Simulation summary

Crystal & Space group & Case & Method & Remark & Computed bandgap [eV] & expt. \\
\hline
cubic Ag3Ge5P6 & I-43m, No. 217 & - & r²SCAN & - & 0.7 & band gap = 0.76 eV (single crystal, p-type) \\
rhombohedral Tm2O3 & R-3c, No. 167 & - & DD-r2SCANH & 4f levels left out & 7.3 & Tm2O3 (Ia-3): band gap = 5.48 eV (optical spectra) \\
hexagonal Zn3BeAl8O16 & P63mc, No. 186 & - & an optimally tuned hybrid with spin-orbit coupling & - & 8.0 & - \\
Hf4TiSn3O16 & P2 & - & HSE06 & - & 5.0 & - \\
rhombohedral MgTi4Ni4ZnGe5 & R3m, No. 160 & - & HSE06 & - & 0.1 & - \\
tetragonal Ag2AuGe2Si3P6 & I-42m, No. 121 & - & HSE06 & - & 0.8 & - \\
Ba3Sb & Cmcm & no spin & r2SCAN+rVV10 & - & 0.0 & - \\
orthorhombic Zr3BeB5 & Amm2, No. 38 & - & r²SCAN & - & 0.0 & - \\
monoclinic BiNbO4 & C2/c, No. 15 & - & HSE06 & - & 3.7 & BiNbO4 (phase not stated): band gap = 2.6 eV \\
tetragonal SnGe2Si & I-42d, No. 122 & - & DD-r2SCANH with spin-orbit coupling & - & 0.8 & - \\
cubic Na3NbO4 & I-43m, No. 217 & - & HSE06 & - & 5.8 & - \\
orthorhombic AlAsSe3 & Cmc21, No. 36 & - & optB88-vdW & - & 1.2 & - \\
orthorhombic MgGeAs2 & Pna21, No. 33 & - & r²SCAN & - & 1.3 & - \\
monoclinic Li2NiSnO4 & P2/m, No. 10 & - & r2SCAN+U & - & 2.8 & - \\
monoclinic Pt2GaAsS2 & P21, No. 4 & - & HSE06 & - & 0.3 & - \\
orthorhombic CuGaSeS & I212121, No. 24 & - & HSE06 & - & 1.7 & CuGaSeS (I-42d): optical gap = 1.92 eV (absorption) \\